crystal; symmetry; system; theory; remark; result; measured
orthorhombic Ge2ZrSiO6; Pmm2, No. 25; -; PBEsol; -; heat of formation -2.1 eV/atom; -
antifluorite lithium telluride; -; -; GW (G0W0 from PBE); -; calculated bandgap energy 3.7 eV; -
trigonal Ag2PdSn; P3m1, No. 156; -; PBE+rVV10L; doubtful; avg. Fermi velocity v_F 7.938 10⁵ m/s; -
trigonal selenium; P3221, No. 154; -; PBEsol; -; atomic volume 24 Å³/atom; volume 27.26 Å³/atom (diffraction)
Y2Al5GaN8; P4/mmm; on the lattice of Y2Sc5GaN8; PBEsol; without LO-TO splitting; maximum zone-center phonon frequency (no LO-TO splitting) 620 1/cm; -
zinc-blende GaN; F-43m; +0.8% uniaxial strain along [001]; PET-OMAD-S (machine-learned potential); -; softest optical mode frequency at q = 0 (negative if unstable) 527.4 1/cm; -
monoclinic NaCrP2S7; C2, No. 5; biaxial ε_∥ = -1.2%, (001) plane; PET-OMat-S (machine-learned potential); -; "total energy per atom referenced to zero strain 1.345 meV atom⁻¹; mean in-plane stress σ_∥ (positive = tensile) -0.741 GPa"; -
tetragonal Fe6CoPt; P4/mmm, No. 123; under biaxial strain of +1% in the (001) plane, other dimensions fixed; PBEsol; -; "mean NN distance 2.478 angstrom; shortest Co nearest-neighbour distance 2.456 angstrom; longest Co–neighbour distance in the first coordination sphere 2.456 angstrom"; -